Computed values

Formula	Space group	Theory	Remark	Energy of formation [eV per atom]	lab value
orthorhombic AgTeTl	Pnma, no. 62	optB86b-vdW	doubtful: it includes the strain energy of another functional's geometry	-0.18	formation enthalpy = -62.8 kJ/mol (298 K, EMF)